SiO2 (I-4m2) (+0.75% biaxial strain in the (100) plane) was studied in PET-OMat-S+D3(BJ) (machine-learned potential), where its energy relative to the unstrained cell equals 0.867 meV/atom and its mean in-plane stress, positive in tension equals 0.891 GPa.

Within HSE06@PBE, AlB5N4P2 (Cm) is found to have a theoretical smallest direct gap of 2.227 eV.

InGaN2 (R3m) was studied in HSE06@PBE, where its theoretical band gap equals 1.19 eV. In the lab, In0.5Ga0.5N (alloy, wurtzite, P63mc) shows a band gap of 1.75 eV (film, 295 K, optical absorption).

Nb4AlN5 (C2/m) was studied in DFT-HSE06, where its theoretical band gap equals 0.00 eV.

Within DFT-r2SCAN, a freestanding sheet of ordered CoCl1.5Br1.5 (remark: without LO-TO splitting) is found to have a highest zone-center phonon frequency of 352 cm⁻¹.

Within DFT-PBEsol, Sc2AlInN4 (Imma) (Imma order with 46% unlike pairs) is found to have a density of 5.485 g/cm³, a mean distance to the nearest neighbour of 2.183 Å, a lattice constant a of 6.262 Å, a lattice constant b of 6.287 Å and a lattice constant c of 8.850 Å.

Within DFT-PBE, H-phase Ti2CS (P = 2 GPa) is found to have a lattice constant a of 3.192 Å, a lattice constant c of 11.22 Å, a density of 4.689 g/cm³, a mean distance to the nearest neighbour of 2.241 Å, a shortest distance from S to its first shell of neighbours of 2.501 Å and a longest distance from S to its first shell of neighbours of 2.501 Å. Measurements on Ti2CS (MAX phase, P63/mmc) at ambient pressure find a = 3.21, c = 11.22 Å. Measurements on Ti2CS (Ti2CS type, hexagonal, P63/mmc) at ambient pressure find a density of 4.644 g/cm³ (298 K, theoretical density from lattice constants).

Within DFT-PBE, defect chalcopyrite CdIn2Te4 (I-4) (cell parameters taken from CdGa2Te4) (remark: doubtful) is found to have a static dielectric constant of 13.8.

Co3GeSi2 (Cmmm) was studied in vdW-DF, where its net magnetic moment equals 0.27 μB per atom.

Within HSE06@PBE, chalcopyrite AgGaTe2 is found to have a theoretical band gap of 1.10 eV. In experiments on AgGaTe2 (I-42d), the band gap is 1.32 eV (chalcopyrite, direct).

Within DFT-r2SCAN, PtPd5Si3 (Amm2) (under uniaxial strain of +2.25% in the [001] direction) is found to have a theoretical band gap of 0.00 eV.

TiWTe8 (P422) was studied in DFT-PBEsol (remark: without LO-TO splitting), where its highest zone-center phonon frequency equals 242 cm⁻¹.

Within PBE0@PBE, Cs2TaNbO6 (Fm-3m) is found to have a theoretical band gap of 3.94 eV.

PtPdGeSi (P21/m) was studied in DFT-PBEsol, where its lattice constant a equals 5.618 Å, its lattice constant b equals 3.607 Å, its lattice constant c equals 6.080 Å, its density equals 10.84 g/cm³, its mean distance to the nearest neighbour equals 2.446 Å and its β of the conventional cell equals 90.01 °.

Within DFT-PBE, CoRh (P4/mmm) (P = 3 GPa) is found to have a lattice constant a of 2.648 Å, a lattice constant c of 10.66 Å, a density of 10.79 g/cm³, a mean distance to the nearest neighbour of 2.535 Å, a shortest distance from Rh to its first shell of neighbours of 2.601 Å and a longest distance from Rh to its first shell of neighbours of 2.695 Å.

ordered W0.5Mo0.5Se2 (P-3m1) was studied in rev-vdW-DF2, where its mean electron effective mass equals 0.57 electron masses.